{"compound": "GaSb3Se3Te3", "space_group": "Pm", "method": "r2SCAN+rVV10", "D_calc [g/cc]": 6.080, "average nearest-neighbour interatomic distance [Å]": 2.739, "a-axis length [Å]": 7.092, "lattice constant b [Å]": 4.046, "cell length c [Å]": 10.21, "angle between the a and c axes of the conventional cell [°]": 100.5}
{"compound": "BaCa2Se2S", "space_group": "Imm2", "method": "r2SCAN", "D_calc [g/cc]": 3.921, "average nearest-neighbour interatomic distance [Å]": 2.946, "average distance from S to its 6 nearest neighbors [Å]": 3.033, "average distance from Se to its 6 nearest neighbors [Å]": 3.084}
{"compound": "NbN2F4", "space_group": "P-1", "method": "rVV10", "D_calc [g/cc]": 2.805, "average nearest-neighbour interatomic distance [Å]": 1.724, "a-axis length [Å]": 3.457, "lattice constant b [Å]": 4.542, "cell length c [Å]": 7.439, "⟨dNN⟩ (Nb site, 6-fold coordination) [Å]": 2.026}
{"compound": "BeZn5Se6", "space_group": "P3m1", "method": "r2SCAN", "D_calc [g/cc]": 5.128, "average nearest-neighbour interatomic distance [Å]": 2.397, "a-axis length [Å]": 3.941, "cell length c [Å]": 19.49, "⟨dNN⟩ (Se site, 4-fold coordination) [Å]": 2.422}
{"compound": "hexagonal Y3CuPd2In3", "space_group": "P-6", "method": "r2SCAN", "D_calc [g/cc]": 7.611, "average nearest-neighbour interatomic distance [Å]": 2.863, "a-axis length [Å]": 7.622, "cell length c [Å]": 3.850, "average distance from Cu to its 9 nearest neighbors [Å]": 2.955, "average distance from Pd to its 9 nearest neighbors [Å]": 2.920}
{"compound": "Ge3SSe2", "space_group": "C2/c", "method": "PBEsol", "D_calc [g/cc]": 5.462, "average nearest-neighbour interatomic distance [Å]": 2.709, "a-axis length [Å]": 6.719, "lattice constant b [Å]": 11.65, "cell length c [Å]": 6.721, "angle between the a and c axes of the conventional cell [°]": 109.5}
{"compound": "Sc3AlN", "space_group": "P63/mmc", "method": "r2SCAN", "D_calc [g/cc]": 3.296, "average nearest-neighbour interatomic distance [Å]": 2.364, "a-axis length [Å]": 6.208, "cell length c [Å]": 5.309, "⟨dNN⟩ (N site, 6-fold coordination) [Å]": 2.179}
{"compound": "monoclinic Y6Al5InO18", "space_group": "Cm", "method": "r2SCAN", "D_calc [g/cc]": 4.931, "average nearest-neighbour interatomic distance [Å]": 1.954, "a-axis length [Å]": 5.983, "lattice constant b [Å]": 10.37, "cell length c [Å]": 11.63, "angle between the a and c axes of the conventional cell [°]": 90.34}
{"compound": "Be2Mg2SeTe3", "space_group": "P-4m2", "method": "HSE06", "D_calc [g/cc]": 4.215, "average nearest-neighbour interatomic distance [Å]": 2.529, "a-axis length [Å]": 4.120, "cell length c [Å]": 12.26, "⟨dNN⟩ (Se site, 4-fold coordination) [Å]": 2.366}
{"compound": "Pd6SnPb", "space_group": "Fm-3m", "method": "PBEsol", "D_calc [g/cc]": 12.45, "average nearest-neighbour interatomic distance [Å]": 2.833, "a-axis length [Å]": 8.013, "average distance from Pb to its 12 nearest neighbors [Å]": 2.833, "average distance from Sn to its 12 nearest neighbors [Å]": 2.833}
{"compound": "FeB-type HfSi", "method": "r2SCAN", "D_calc [g/cc]": 10.14, "average nearest-neighbour interatomic distance [Å]": 2.578, "a-axis length [Å]": 6.863, "lattice constant b [Å]": 3.775, "cell length c [Å]": 5.225, "average distance from Si to its 9 nearest neighbors [Å]": 2.681, "experiment": "density = 10.27 g/cm³ (FeB type), a = 6.889, b = 3.772, c = 5.223 Å (diffraction, on the paper's own axes)"}
{"compound": "tetragonal Cu2FeBr4", "space_group": "I-42m", "method": "HSE06", "D_calc [g/cc]": 4.376, "average nearest-neighbour interatomic distance [Å]": 2.472, "a-axis length [Å]": 5.779, "cell length c [Å]": 11.42, "⟨dNN⟩ (Br site, 3-fold coordination) [Å]": 2.478}
{"compound": "tetragonal YPtGe3", "space_group": "I4mm", "method": "r2SCAN", "D_calc [g/cc]": 8.576, "average nearest-neighbour interatomic distance [Å]": 2.592, "a-axis length [Å]": 4.453, "cell length c [Å]": 9.803, "⟨dNN⟩ (Y site, 17-fold coordination) [Å]": 3.350}
{"compound": "Al2Te3", "space_group": "Imm2", "method": "r2SCAN", "D_calc [g/cc]": 4.433, "average nearest-neighbour interatomic distance [Å]": 2.597, "a-axis length [Å]": 4.194, "lattice constant b [Å]": 12.68, "cell length c [Å]": 6.151, "first-shell ⟨d⟩ at the Te site [Å]": 2.641, "experiment": "Al2Te3 (hexagonal, P63mc): density = 4.5 g/cm³"}
{"compound": "LiCaN", "space_group": "P42/mmc", "method": "r2SCAN", "D_calc [g/cc]": 2.189, "average nearest-neighbour interatomic distance [Å]": 2.094, "a-axis length [Å]": 3.796, "cell length c [Å]": 6.424, "⟨dNN⟩ (Ca site, 4-fold coordination) [Å]": 2.486}
{"compound": "tetragonal Al4La", "space_group": "I4/mmm", "method": "PBEsol", "D_calc [g/cc]": 3.957, "average nearest-neighbour interatomic distance [Å]": 2.639, "a-axis length [Å]": 6.623, "cell length c [Å]": 4.722, "⟨dNN⟩ (Al site, 10-fold coordination) [Å]": 2.995, "experiment": "density = 4.08 g/cm³ (tetragonal, X-ray density), a = 4.48 Å (D1_3)"}
{"compound": "tetragonal ordered Mg0.25Cd0.75O", "space_group": "I4/mmm", "method": "r2SCAN", "D_calc [g/cc]": 7.140, "average nearest-neighbour interatomic distance [Å]": 2.227, "a-axis length [Å]": 4.609, "cell length c [Å]": 9.319, "⟨dNN⟩ (Cd site, 6-fold coordination) [Å]": 2.345}
{"compound": "monoclinic ordered CuGaTe0.5Se1.5", "space_group": "C2", "method": "r2SCAN", "D_calc [g/cc]": 5.656, "average nearest-neighbour interatomic distance [Å]": 2.439, "a-axis length [Å]": 12.65, "lattice constant b [Å]": 5.710, "cell length c [Å]": 5.727, "angle between the a and c axes of the conventional cell [°]": 116.4}
{"compound": "trigonal Ca3Ga3Ge2SbO14", "space_group": "P321", "method": "HSE06", "D_calc [g/cc]": 4.642, "average nearest-neighbour interatomic distance [Å]": 1.876, "a-axis length [Å]": 8.196, "cell length c [Å]": 5.045, "⟨dNN⟩ (Ca site, 8-fold coordination) [Å]": 2.586}
{"compound": "orthorhombic Sc2AgAl", "space_group": "Cmcm", "method": "r2SCAN", "D_calc [g/cc]": 4.721, "average nearest-neighbour interatomic distance [Å]": 2.856, "a-axis length [Å]": 6.928, "lattice constant b [Å]": 9.654, "cell length c [Å]": 4.728, "⟨dNN⟩ (Al site, 14-fold coordination) [Å]": 3.136}
{"compound": "tetragonal Sr3In", "space_group": "P4/mmm", "method": "r2SCAN", "D_calc [g/cc]": 3.495, "average nearest-neighbour interatomic distance [Å]": 3.663, "a-axis length [Å]": 4.120, "cell length c [Å]": 10.57, "⟨dNN⟩ (In site, 8-fold coordination) [Å]": 3.511}
{"compound": "rhombohedral Sc2InYN4", "space_group": "R-3m", "method": "PBEsol", "D_calc [g/cc]": 5.900, "average nearest-neighbour interatomic distance [Å]": 2.284, "a-axis length [Å]": 3.279, "cell length c [Å]": 31.71, "⟨dNN⟩ (Y site, 6-fold coordination) [Å]": 2.373}
{"compound": "CuCoZnGa", "space_group": "F-43m", "method": "r2SCAN", "D_calc [g/cc]": 8.622, "average nearest-neighbour interatomic distance [Å]": 2.526, "a-axis length [Å]": 5.833, "⟨dNN⟩ (Cu site, 8-fold coordination) [Å]": 2.526}
{"compound": "rhombohedral CsSnSb", "space_group": "R3m", "method": "r2SCAN", "D_calc [g/cc]": 4.909, "average nearest-neighbour interatomic distance [Å]": 3.256, "a-axis length [Å]": 4.474, "cell length c [Å]": 21.86, "⟨dNN⟩ (Cs site, 14-fold coordination) [Å]": 4.216}
{"compound": "orthorhombic LuNbO4", "space_group": "Pban", "method": "HSE06", "D_calc [g/cc]": 7.840, "average nearest-neighbour interatomic distance [Å]": 1.948, "a-axis length [Å]": 5.289, "lattice constant b [Å]": 5.288, "cell length c [Å]": 5.027, "⟨dNN⟩ (Lu site, 6-fold coordination) [Å]": 2.316}
{"compound": "orthorhombic MgGeZn2SO3", "space_group": "Pmm2", "method": "HSE06", "D_calc [g/cc]": 3.829, "average nearest-neighbour interatomic distance [Å]": 2.014, "a-axis length [Å]": 3.493, "lattice constant b [Å]": 7.023, "cell length c [Å]": 5.440, "average distance from O to its 4 nearest neighbors [Å]": 2.020}
{"compound": "ZrGe", "space_group": "P63/mmc", "method": "r2SCAN", "D_calc [g/cc]": 6.679, "average nearest-neighbour interatomic distance [Å]": 2.745, "a-axis length [Å]": 4.063, "cell length c [Å]": 5.698, "⟨dNN⟩ (Zr site, 6-fold coordination) [Å]": 2.745}
{"compound": "Hf3WN4", "space_group": "Cmmm", "method": "r2SCAN", "D_calc [g/cc]": 14.36, "average nearest-neighbour interatomic distance [Å]": 2.220, "a-axis length [Å]": 6.294, "lattice constant b [Å]": 8.952, "cell length c [Å]": 3.183, "⟨dNN⟩ (W site, 6-fold coordination) [Å]": 2.266}
{"compound": "monoclinic NaCd2ScSe3S", "space_group": "Cm", "method": "r2SCAN", "D_calc [g/cc]": 4.085, "average nearest-neighbour interatomic distance [Å]": 2.554, "a-axis length [Å]": 8.833, "lattice constant b [Å]": 8.739, "cell length c [Å]": 7.334, "angle between the a and c axes of the conventional cell [°]": 126.2}
{"compound": "rhombohedral Ta3MoO6", "space_group": "R3", "method": "r2SCAN", "D_calc [g/cc]": 10.83, "average nearest-neighbour interatomic distance [Å]": 2.091, "a-axis length [Å]": 4.843, "cell length c [Å]": 16.64, "⟨dNN⟩ (Ta site, 6-fold coordination) [Å]": 2.113}
{"compound": "monoclinic Cu2SbNS8", "space_group": "C2", "method": "r2SCAN+D3(BJ)", "D_calc [g/cc]": 3.100, "average nearest-neighbour interatomic distance [Å]": 2.047, "a-axis length [Å]": 12.30, "lattice constant b [Å]": 8.702, "cell length c [Å]": 5.405, "angle between the a and c axes of the conventional cell [°]": 106.0}
{"compound": "orthorhombic Cu3Ag", "space_group": "Cmmm", "method": "r2SCAN", "D_calc [g/cc]": 9.531, "average nearest-neighbour interatomic distance [Å]": 2.630, "a-axis length [Å]": 5.311, "lattice constant b [Å]": 7.350, "cell length c [Å]": 2.665, "⟨dNN⟩ (Cu site, 12-fold coordination) [Å]": 2.640}